Calculated properties

r²SCAN predicts that rhombohedral Y6IrO12 (R-3) (+4.5% uniaxial strain along [0001]) has a largest on-site spin moment of 1.677 Bohr magnetons, an E(ε) − E(0) of 14.70 meV atom⁻¹ and an axial stress under uniaxial loading (tensile positive) of 7.400 GPa.

PBEsol gives tetragonal Pd9NiAg2 (P4/mmm) (-3% biaxial strain in the (001) plane) an atomic volume of 14.3 Å³ per atom.

HSE06 predicts that tetragonal Na2GeI4 (I4/mmm) has a calculated Eg^dir of 1.084 eV.

PBEsol gives MoPt4Ni3 (I4/mmm) (at 3 GPa) an electronic density of states near the Fermi level (within about 0.2 eV) of 1.331 states/eV per atom.

LDA gives hexagonal manganese (Mn) (P6_3/mmc) an electronic density of states near the Fermi level (within about 0.2 eV) of 1.196 states/eV per atom and a mean Fermi velocity ⟨vF⟩ of 3.025 10⁵ m/s.

GFN1-xTB (tight binding) predicts that beta-silicon carbide (+2% biaxial strain in the (111) plane) has an average electron effective mass of 0.44 m_0. Measurements on unstrained SiC (3C, F-43m) find an electron mass of 0.32 m_e (conductivity).

PBEsol gives tetragonal GaAlSe2 (I4/mcm) (+0.5% biaxial strain in the (001) plane) an E(ε) − E(0) of 0.175 meV atom⁻¹ and an average in-plane stress (σxx + σyy)/2 (tensile > 0) of 0.336 GPa.

r²SCAN gives monoclinic Zr2Ti3Si4 (P2_1/c) an electronic density of states near the Fermi level (within about 0.4 eV) of 0.589 states/eV per atom.

BLYP gives TiAu3 (Pm-3m) a net magnetization of 0.00 μB/atom.

HSE06 predicts that zinc-blende SiGe (-1.2% uniaxial strain along [001]) has a calculated energy gap of 0.91 eV. In experiments on Si0.5Ge0.5 (alloy, amorphous), the optical gap is 1.43 eV (film, hydrogenated a-Si,Ge:H, about 50 at.% Ge, magnetron sputtered, Tauc plot).

GW (G0W0 from HSE06) gives trigonal Sb4S3Se2Te (P3m1) (-1.5% uniaxial strain along [1-100]) a calculated Eg^dir of 0.816 eV.

HSE06 predicts that tetragonal Mg5Zr3 (I4/mmm) (-4.5% biaxial strain in the (001) plane, other dimensions held) has an electronic density of states near the Fermi level (within about 0.2 eV) of 0.731 states/eV per atom, an E(ε) − E(0) of 42.67 meV atom⁻¹ and an average in-plane stress (σxx + σyy)/2 (tensile > 0) of -7.532 GPa.

PBEsol gives V3Mn2ReCo3Pt3 (P-1) (+1.5% biaxial strain in the (100) plane) (remark: doubtful) an atomic volume of 12.7 Å³ per atom.

HSE06 predicts that orthorhombic barium gallate (BaGa2O4) (Pnma) has a calculated Eg^dir of 3.823 eV.

HSE06@PBE predicts that hexagonal potassium bismuthide (P6_3/mmc) (at 4 GPa) has a calculated Eg^dir of 1.028 eV.

PBEsol predicts that hexagonal Zn4AlGaO7 (P6_3/mmc) (remark: without LO-TO splitting) has an ω_max(Γ) of 694 cm^-1.

HSE06 predicts that tetragonal Ba4Mg3Zn (P4/mmm) has a compression modulus of 17 GPa.

N12 gives rhombohedral Ca2CrRh3 (R-3m) a net magnetization of 0.00 μB/atom.

HSE12s predicts that Pt2AgAuGa4 (Pm) has an electronic density of states near the Fermi level (within about 0.2 eV) of 0.216 states/eV per atom.

GAM gives rhombohedral IGZO (InGaZnO4) (R3m) an atomic volume of 12.4 Å³ per atom.

PBEsol+DMFT predicts that hexagonal Zr2FeAl3 (P6_3/mmc) (remark: not the ground state) has a maximum dynamically screened moment of a d shell in the paramagnetic state of 0.815 Bohr magnetons, a maximum equal-time d-shell moment of 1.945 Bohr magnetons and a mass enhancement factor of 1.328.

HSE06 gives Mn2FeCoO4 (I-4) (remark: not the ground state; doubtful) a calculated energy gap of 0.46 eV.

rigid-ion Morse (force field) predicts that Sr3Sc4O9 (R3) (remark: doubtful) has a Hill shear modulus of 61.73 GPa, a Hill-averaged Young's modulus of 160.2 GPa, a c11 of 228.1 GPa, a c12 of 99.65 GPa, a c13 of 67.25 GPa and a c33 of 260.5 GPa.

HSE06 predicts that MgZnPb4Sn2Se4S4 (Pm) has a calculated Eg^dir of 1.277 eV.

DSH predicts that hexagonal Na2SeS (P6_3mc) (-0.8% biaxial strain in the (10-10) plane) has a calculated Eg^dir of 2.541 eV.

PBEsol gives tetragonal Au2LiSb (P4/mmm) (remark: without LO-TO splitting) an ω_max(Γ) of 362 cm^-1.

SevenNet-l3i5 (machine-learned potential) predicts that orthorhombic MgIr2Sn2 (Pmmn) (remark: without LO-TO splitting) has an ω_max(Γ) of 273 cm^-1.

TASK gives monoclinic C8H8N2Se2 (C2/c) (at 3 GPa) a calculated Eg^dir of 1.479 eV.

MACE-MPA-0 (machine-learned potential) predicts that tetragonal Y4AuZn (P4/mmm) has a formation energy per atom of -0.39 eV per atom.

r2SCAN+D3(BJ) gives trigonal TiSTe (P3m1) (remark: doubtful) a c lattice constant of 18.91 Å.

PBEsol gives Ruddlesden-Popper K3Zn2F7 an atomic volume of 14.5 Å³ per atom. As measured, it has a volume of 14.54 Å³/atom (diffraction).

PET-OMAD-S (machine-learned potential) gives monoclinic ScPb2TaO6 (P2_1/c) (at 6 GPa) an atomic volume of 12.8 Å³ per atom.